DFT (PBE) gives a 2D form of tungsten tantalum sulfide (WTaS₄) (lattice fixed to that of WVS₄) a work function Φ of 5.79 eV.
PET-MAD-S 1.6 (machine-learned potential) predicts that K2NaAlF6 (space group Fm-3m) (-2% biaxial strain in the (111) plane) has a total energy per atom referenced to zero strain of 3.437 meV atom⁻¹ and an average in-plane stress (tensile positive) of -2.157 GPa.
LAK predicts that Ge₂O₆TiZr (space group R3m, rhombohedral) has a calculated minimum vertical band gap of 2.932 eV.
DFT-LDA gives Ta5MoC6 (space group C2/m) (at 5 GPa) a N(E) within ~0.4 eV of E_F of 0.333 states/eV per atom.
DFT-LDA gives AlAsGaSb (space group R3m, rhombohedral) a formation energy per atom of -0.21 eV per atom.
r2SCAN meta-GGA predicts that Ge₃N₈Si₃ (space group P6̄, hexagonal) has a lowest q = 0 optical phonon frequency ν_opt (minus sign if imaginary) of 145.3 cm-1.
DFT (PBEsol) predicts that gallium aluminum nitride (Ga₂AlN₃) (space group P3m1, trigonal) has a unit-cell parameter a of 3.152 Å, a length of lattice vector c of 7.719 Å, a crystallographic density D_x of 5.212 g/cm³, a nearest-neighbor distance averaged over all atoms of 1.918 Å, a shortest N–neighbor distance in the first coordination shell of 1.889 Å and a maximum distance from N to its first-shell neighbors of 1.958 Å.
PBEsol+D3 predicts that Ca2ZnO2Cl2 (space group I4/mmm) (at 10 GPa) has a CBM effective mass of 0.69 m_e.
DFT (PBEsol) predicts that zinc telluride (ZnTe) (space group P6₃mc, hexagonal) (remark: without LO-TO splitting) has a highest optical phonon frequency at Γ of 198 cm-1. When ZnTe (F-43m) is measured, the highest zone-centre phonon is 176.8 cm⁻¹ (inelastic neutron scattering at room temperature).
DFT (PBEsol) gives O₈Si₂SnTi (space group P4̄m2, tetragonal) (lattice fixed to that of SnSi₂GeO₈) a calculated minimum vertical band gap of 3.931 eV.
GW (G0W0@PBE) gives CuAu-ordered AlAs₂In a calculated minimum vertical band gap of 1.359 eV.
DFT (PBE) gives Zr2TiSe6 (space group P-3m1) a N(E) within ~0.2 eV of E_F of 0.469 states/eV per atom.
PET-OMat-S (machine-learned potential) gives TiVCo2Si2 (space group Pmc21) (+2.4% uniaxial strain along [001], other dimensions held) a total energy per atom referenced to zero strain of 6.203 meV atom⁻¹ and a longitudinal stress in uniaxial tension (+) or compression (−) of 6.568 GPa.
DFT (PBE) predicts that ZnPb2 (space group I4/mcm) has a N(E) within ~0.2 eV of E_F of 0.427 states/eV per atom.
DFT-LDA predicts that Ge₃Si (space group P3m1, trigonal) ((0001)-plane biaxial strain: -1.5%) has a calculated minimum vertical band gap of 0.487 eV.
DFT (PBEsol) gives Sr2Cu3InO7 (space group Pmmm) (at 8 GPa) a N(E) within ~0.4 eV of E_F of 0.262 states/eV per atom.
PW91 predicts that Al2SbAs (space group P-4m2) has a m_h* (harmonic average over directions) of 0.175 m_e.
PET-OMAD-S+D3(BJ) (machine-learned potential) predicts that osmium germanide (OsGe) (space group P2₁3, cubic) ((111)-plane biaxial strain: +1.6%) has a lowest q = 0 optical phonon frequency ν_opt (minus sign if imaginary) of 97.52 cm-1.
DFT (PBEsol) gives ruthenium cobalt nickel silicide (RuCoNiSi₆) (space group I4mm, tetragonal) (remark: doubtful: it includes the strain energy of another functional's geometry) a formation energy per atom of -0.46 eV per atom.
WC predicts that rhombohedral perovskite LaMnO₃ has a largest atomic spin magnetic moment of 3.555 μ_B. In the lab, LaMnO3 (orthorhombic, Pnma) shows an ordered moment of 3.7 μB (for Mn, 4.2 K).
DFT-LDA gives rock-salt CTa (space group Fm3̄m, cubic) (+3% strain applied along the [001] axis) a N(E) within ~0.2 eV of E_F of 0.325 states/eV per atom and a mean magnitude of the group velocity on the Fermi surface of 9.274 10⁵ m/s.
DFT (PBEsol) gives Ga₄InPSb₄ (space group R3m, rhombohedral) a unit-cell parameter a of 4.288 Å, a length of lattice vector c of 52.74 Å, a crystallographic density D_x of 5.407 g/cm³, a nearest-neighbor distance averaged over all atoms of 2.604 Å, a shortest In–neighbor distance in the first coordination shell of 2.537 Å and a maximum distance from In to its first-shell neighbors of 2.737 Å.
PBE+U predicts that Sr3Ni2O5F2 (space group I4/mmm) has a largest atomic spin magnetic moment of 1.470 μ_B.
PET-OMat-S (machine-learned potential) predicts that GeIr₃Si₂Ti₃ (space group P6̄2m, hexagonal) has a Hill shear modulus of 80.96 GPa, a Young's modulus (Voigt–Reuss–Hill average) of 214.0 GPa, a C11 of 328.6 GPa, a C12 of 152.4 GPa, a C13 of 149.0 GPa and a C33 of 253.7 GPa.
PBE+D3(BJ) gives CuI₂O₂Sr₂ (space group I4/mmm, tetragonal) a volume per atom of 22.7 A^3/atom.
DFT (PBE) predicts that CaO₂SeTi (space group P3m1, trigonal) has a formation energy per atom of -2.43 eV per atom.
PBE+D3(BJ) gives Nb₄S₃Se₅ (space group P3m1, trigonal) ((0001)-plane biaxial strain: -1.5%) a total energy per atom referenced to zero strain of 6.210 meV atom⁻¹ and an average in-plane stress (tensile positive) of -3.307 GPa.
DFT (PBE) predicts that HfZr2CN2 (space group Imm2) (+5.4% shear strain between [001] and [100]) has a nearest-neighbor distance averaged over all atoms of 2.239 Å, a shortest Hf–neighbor distance in the first coordination shell of 2.231 Å and a maximum distance from Hf to its first-shell neighbors of 2.392 Å.
DFT (PBE) predicts that monoclinic HfO2 (space group P21/c) (+5.4% shear strain between [001] and [010]) has a total energy per atom referenced to zero strain of 9.559 meV atom⁻¹ and a shear stress τ of 4.755 GPa.
DFT (PBEsol) gives Sb4SeS5 (space group P21/m) a lowest q = 0 optical phonon frequency ν_opt (minus sign if imaginary) of 20.25 cm-1.
DFT-LDA predicts that magnesium cadmium zinc telluride (MgCd₂ZnTe₄) (space group Cm, monoclinic) (-1% strain applied along the [001] axis) has a CBM effective mass of 0.08 m_e.
DFT (PBEsol) predicts that C₂SiW (space group Pm, monoclinic) has a N(E) within ~0.4 eV of E_F of 0.312 states/eV per atom.